First-principles data

r²SCAN+U fit to orders gives rhombohedral NiMnF$_6$ (space group R-3, #148) a magnon bandwidth by the fit to orders of 27 meV, a Curie-Weiss temperature by the fit to orders of 60 K and a spin-wave stiffness by the fit to orders of 26 meV Å². Measurements on it find a Curie-Weiss temperature of 44 K (LiSbF6 type).
r²SCAN+U fit to orders gives orthorhombic VOF (space group Pca2$_1$, #29) a magnon bandwidth by the fit to orders of 138 meV, a Curie-Weiss temperature by the fit to orders of 345 K and a spin-wave stiffness by the fit to orders of 93 meV Å². In the lab, VOF (rutile, P42/mnm) shows a Curie-Weiss temperature of -10 K.
r²SCAN+U fit to orders gives NaMnCl3 (space group R-3) a magnon bandwidth by the fit to orders of 3 meV, a Curie-Weiss temperature by the fit to orders of 14 K, a magnon speed by the fit to orders of 0.2 km/s and a mean-field Néel temperature by the fit to orders of 16 K. In the lab, NaMnCl3 (R-3) shows a Curie-Weiss temperature of 1 K (trigonal).
r²SCAN+U+rVV10 fit to orders predicts that monoclinic VF$_4$ (space group P2$_1$/c, #14) has a magnon bandwidth by the fit to orders of 13 meV, a Curie-Weiss temperature by the fit to orders of -24 K and a magnon speed by the fit to orders of 4.9 km/s.
r²SCAN+rVV10 fit to orders predicts that orthorhombic Cs$_2$NiI$_4$ (space group Cmcm, #63) has a magnon bandwidth by the fit to orders of 22 meV, a Curie-Weiss temperature by the fit to orders of -86 K and a magnon speed by the fit to orders of 12.9 km/s.
r²SCAN+U fit to orders predicts that monoclinic NiFe$_3$O$_5$F (space group P2$_1$, #4) has a magnon bandwidth by the fit to orders of 107 meV, a Curie-Weiss temperature by the fit to orders of -880 K, a magnon speed by the fit to orders of 29.1 km/s and a mean-field Néel temperature by the fit to orders of 892 K.
r²SCAN+U fit to orders predicts that orthorhombic CrOF (space group Pnma, #62) has a magnon bandwidth by the fit to orders of 13 meV, a Curie-Weiss temperature by the fit to orders of -47 K and a magnon speed by the fit to orders of 3.5 km/s.
r²SCAN+U fit to orders gives FeCrF6 (space group P21/c) a magnon bandwidth by the fit to orders of 40 meV, a Curie-Weiss temperature by the fit to orders of -309 K, a magnon speed by the fit to orders of 9.1 km/s and a mean-field Néel temperature by the fit to orders of 343 K.
r²SCAN+U fit to orders predicts that tetragonal Ac$_2$NiMnO$_6$ (space group I4/m, #87) has a magnon bandwidth by the fit to orders of 239 meV, a Curie-Weiss temperature by the fit to orders of 456 K and a spin-wave stiffness by the fit to orders of 158 meV Å².
r²SCAN+U fit to orders predicts that monoclinic KNiCoF$_6$ (space group P2/m, #10) has a magnon bandwidth by the fit to orders of 105 meV, a Curie-Weiss temperature by the fit to orders of -537 K, a magnon speed by the fit to orders of 28.6 km/s and a mean-field Néel temperature by the fit to orders of 512 K.
r²SCAN+U fit to orders predicts that tetragonal RbFeO$_2$ (space group I-42d, #122) has a magnon bandwidth by the fit to orders of 133 meV, a Curie-Weiss temperature by the fit to orders of -1369 K, a magnon speed by the fit to orders of 41.2 km/s and a mean-field Néel temperature by the fit to orders of 1293 K.
r²SCAN+U+rVV10 fit to orders gives CdCl2-type NiCl$_2$ a magnon bandwidth by the fit to orders of 31 meV, a Curie-Weiss temperature by the fit to orders of 64 K and a magnon speed by the fit to orders of 1.1 km/s. In the lab, it shows a Curie-Weiss temperature of 71 K (fit below 510 K).
r²SCAN+U fit to orders gives cubic NeFeF$_3$ (space group Pm-3m, #221) a magnon bandwidth by the fit to orders of 65 meV, a Curie-Weiss temperature by the fit to orders of -686 K, a magnon speed by the fit to orders of 21.7 km/s and a mean-field Néel temperature by the fit to orders of 629 K.
r²SCAN+U fit to orders gives Ba2MnUO6 (space group Fm-3m) a magnon bandwidth by the fit to orders of 11 meV and a Curie-Weiss temperature by the fit to orders of 56 K. Experiment gives Ba2MnUO6 (Fm-3m) a Curie-Weiss temperature of -5 K ((NH4)3FeF6 type, fit from 77 to 1200 K, magnetic susceptibility).
r²SCAN+U fit to orders predicts that high-temperature tetragonal La$_2$NiO$_4$ has a magnon bandwidth by the fit to orders of 128 meV, a Curie-Weiss temperature by the fit to orders of -580 K, a magnon speed by the fit to orders of 52.8 km/s and a mean-field Néel temperature by the fit to orders of 505 K. In the lab, La2NiO4 (phase not stated) shows a Curie-Weiss temperature of -500 K (approximate, high-temperature Curie-Weiss fit, magnetic susceptibility).
r²SCAN+U fit to orders gives ilmenite-type NiMnO3 (space group R-3) a magnon bandwidth by the fit to orders of 77 meV, a Curie-Weiss temperature by the fit to orders of -181 K and a spin-wave stiffness by the fit to orders of 520 meV Å².
r²SCAN+U fit to orders predicts that tetragonal K$_2$CoMnF$_6$ (space group P4/mmm, #123) has a magnon bandwidth by the fit to orders of 30 meV, a Curie-Weiss temperature by the fit to orders of -166 K, a magnon speed by the fit to orders of 7.5 km/s and a mean-field Néel temperature by the fit to orders of 167 K.
r²SCAN+U fit to orders gives cubic AgMnCl$_3$ (space group Pm-3m, #221) a magnon bandwidth by the fit to orders of 22 meV, a Curie-Weiss temperature by the fit to orders of -266 K, a magnon speed by the fit to orders of 9.5 km/s and a mean-field Néel temperature by the fit to orders of 214 K.
r²SCAN+rVV10 fit to orders predicts that tetragonal MnS (space group P4/nmm, #129) has a magnon bandwidth by the fit to orders of 152 meV, a Curie-Weiss temperature by the fit to orders of -2690 K and a magnon speed by the fit to orders of 41.1 km/s. Experiment gives MnS (Fm-3m) a Curie-Weiss temperature of -530 K.
r²SCAN+U+rVV10 fit to orders predicts that cubic NiThO$_3$ (space group Pm-3m, #221) has a magnon bandwidth by the fit to orders of 246 meV, a Curie-Weiss temperature by the fit to orders of -1085 K and a magnon speed by the fit to orders of 83.4 km/s.
r²SCAN+U fit to orders predicts that spinel CoRh$_2$O$_4$ has a magnon bandwidth by the fit to orders of 5 meV, a Curie-Weiss temperature by the fit to orders of -19 K and a magnon speed by the fit to orders of 1.6 km/s. Measurements on it find a highest magnon energy of 3.8 meV (roughly, at 4 K, by inelastic neutron scattering, on a powder) and a Curie-Weiss temperature of -31 K (spinel).
r²SCAN+U fit to orders gives orthorhombic KNiFeF$_6$ (space group Pmmm, #47) a magnon bandwidth by the fit to orders of 87 meV, a Curie-Weiss temperature by the fit to orders of -386 K, a magnon speed by the fit to orders of 18.7 km/s and a mean-field Néel temperature by the fit to orders of 402 K.
r²SCAN+U+rVV10 fit to orders predicts that CsCoCl3 (space group Pm-3m) has a magnon bandwidth by the fit to orders of 44 meV, a Curie-Weiss temperature by the fit to orders of -308 K and a magnon speed by the fit to orders of 19.0 km/s. In experiments on CsCoCl3 (P63/mmc), the Curie-Weiss temperature is -100 K.
r²SCAN+U fit to orders predicts that orthorhombic DyMnO$_3$ has a magnon bandwidth by the fit to orders of 42 meV, a Curie-Weiss temperature by the fit to orders of 155 K and a spin-wave stiffness by the fit to orders of 35 meV Å².